Computed values

molybdenum tantalum vanadium selenide Mo$_2$TaVSe$_8$ (space group No. 25) | DFT (LDA) | mean density of states in a window of roughly ±0.4 eV centred on E$_F$: 0.592 states/eV per atom | maximum local spin moment: 0.001 Bohr magnetons
Cd$_2$Zn$_4$S$_5$Se (space group No. 156) | DFT (r2SCAN) | mean atomic volume: 21.9 A^3/atom
TaNb2SiC4 (space group P3m1), P3m1 order with 30% unlike pairs | BEEF-vdW (remark: doubtful: it includes the strain energy of another functional's geometry) | energy per atom referenced to the P3m1-ordered phase with 40% unlike pairs: -4.687 meV per atom
GeSi3C3Sn (space group P3m1), -2% uniaxial strain along [0001] | GFN1-xTB (tight binding) | mean atomic volume: 13.9 A^3/atom
CO$_2$ (space group No. 60), at 0.5 GPa | HSE06+D3 (remark: doubtful) | hole conductivity effective mass (directional harmonic mean): 3.093 m0
Cs2NaFeBr6 (space group Fm-3m) | DFT (PBEsol) (remark: not the ground state; doubtful) | hole conductivity effective mass (directional harmonic mean): 1.341 m0 | elastic stiffness constant C$_{11}$: 36.35 GPa | elastic stiffness constant C$_{12}$: 11.04 GPa
KUCuTe3 (space group Cmcm) | DFT (PBEsol) | frequency of the lowest Γ-point optical mode (negative values denote imaginary frequencies): 24.19 cm-1
intermetallic CaZn$_2$Bi$_2$ (space group No. 164) | hybrid DFT (HSE06) (remark: doubtful: it includes the strain energy of another functional's geometry) | enthalpy of formation: -0.37 eV per atom
HfSiO$_4$ (space group No. 115) | DFT (PBEsol) | calculated E$_{gap}$: 2.21 eV; vs expt.: HfSiO4 (amorphous): band gap 6.0 eV
Sr$_2$AgO$_2$Cl (space group No. 166) | hybrid DFT (HSE06) | calculated E$_{gap}$: 4.24 eV
Zr$_2$TiCN$_2$ (space group No. 156), +1.2% shear strain between [0001] and [1-100] | hybrid DFT (HSE06) | mean density of states in a window of roughly ±0.2 eV centred on E$_F$: 0.241 states/eV per atom
Zn$_4$HgS$_4$Te (space group No. 8) | DFT (PBEsol) | hole conductivity effective mass (directional harmonic mean): 0.449 m0
Cd$_2$Cu$_4$S$_5$Se (space group No. 156) | DFT (PBEsol) | mean atomic volume: 19.6 A^3/atom
K2TaNbO6 (space group Cm), +1% uniaxial strain along [001] | DFT (PBEsol) | average electron effective mass: 0.57 m0
La$_3$SO$_3$ (space group No. 148) | SevenNet-l3i5 (machine-learned potential) (remark: without LO-TO splitting) | highest optical phonon frequency at Γ: 407 cm-1
strontium calcium magnesium selenide SrCa$_4$MgSe$_6$ (space group No. 12) | MS-PBEl | median optical excitation energy: 6.253 eV
NaLuTe2 (space group R-3m) | vdW-DF-C09 | elastic stiffness constant C$_{33}$: 41.31 GPa | elastic stiffness constant C$_{44}$: 18.18 GPa | polycrystalline Poisson's ratio ν (Hill average): 0.235 | longitudinal sound velocity v$_l$ (polycrystalline): 3.040 km s⁻¹ | polycrystalline transverse sound velocity: 1.790 km s⁻¹ | θ$_D$ from elastic constants: 190.8 K
intermetallic HfVMoGa$_4$ (space group No. 119) | r2SCAN+SOC | enthalpy of formation: -0.35 eV per atom
intermetallic La$_3$Cu$_2$Li$_4$ (space group No. 12) | r2SCAN+SOC | mean density of states in a window of roughly ±0.2 eV centred on E$_F$: 0.721 states/eV per atom
β-PbO, +2% uniaxial strain along [010] | DD-RSH-CAM | calculated smallest direct gap: 3.637 eV | median optical excitation energy: 6.413 eV; vs expt.: unstrained PbO (P4/nmm): smallest direct gap 2.84 eV (300 K, optical absorption)
CsBH$_2$F$_2$ (space group No. 115), Pmm2 order with 67% unlike pairs | DFT (PBEsol) | mean atomic volume: 17.1 A^3/atom
intermetallic Co$_2$NiCu (space group No. 11), +3% uniaxial strain along [100] | PET-OMat-S (machine-learned potential) | elastic strain energy: 6.279 meV per atom | uniaxial normal stress (compression negative): 6.010 GPa
C$_7$H$_7$ClO$_4$ (space group No. 2), +3% biaxial strain in the (010) plane | rVV10 | mean atomic volume: 10.4 A^3/atom; vs expt.: unstrained C7H7ClO4 (P-1): volume 10.36 Å³/atom (120 K, diffraction)
In$_7$AlAs$_2$Sb$_6$ (space group No. 6) | hybrid DFT (HSE06) | calculated smallest direct gap: 0.220 eV
intermetallic Pd$_3$PtCu$_4$ (space group No. 123), P4/mmm order with 33% unlike pairs | OFR2 | mean density of states in a window of roughly ±0.4 eV centred on E$_F$: 1.138 states/eV per atom
In2MnZnF6 (space group Fm-3m) | N12 | total magnetic moment per atom: 0.50 μB per atom
molybdenum cobalt silicide MoCoSi (space group No. 62) | DFT (PBEsol) | bulk modulus K: 263 GPa
C40H60N2O6 (space group P-1), at 4 GPa | rVV10 | mean atomic volume: 6.8 A^3/atom; vs expt.: C40H60N2O6 (P-1) at ambient pressure: volume 8.25 Å³/atom (120 K, diffraction)
intermetallic CoPt (space group No. 129) | DFT (r2SCAN) | total magnetic moment per atom: 1.15 μB per atom; vs expt.: CoPt (CuAu type, P4/mmm): saturation moment per atom 1 μB (0 K, ordered state)
BaSiOSe$_2$ (space group No. 19) | DFT (r2SCAN) | hole conductivity effective mass (directional harmonic mean): 0.932 m0 | shear modulus (VRH average): 17.11 GPa | E$_{Hill}$: 42.70 GPa | polycrystalline Poisson's ratio ν (Hill average): 0.247 | longitudinal sound velocity v$_l$ (polycrystalline): 3.391 km s⁻¹
Al$_7$P$_6$Sb (space group No. 8), +1.5% uniaxial strain along [010] | DFT (r2SCAN) | cell length a: 13.03 Å | lattice parameter b: 3.998 Å | unit-cell edge length c: 11.73 Å | calculated density: 2.709 g/cm³ | mean distance to the closest neighbouring atom: 2.387 Å | shortest P nearest-neighbour distance: 2.355 Å
BaSr2Hg4 (space group Immm), -3% biaxial strain in the (001) plane | DFT (r2SCAN) | mean density of states in a window of roughly ±0.2 eV centred on E$_F$: 0.724 states/eV per atom | elastic strain energy: 7.754 meV per atom | mean in-plane stress (negative in compression): -1.236 GPa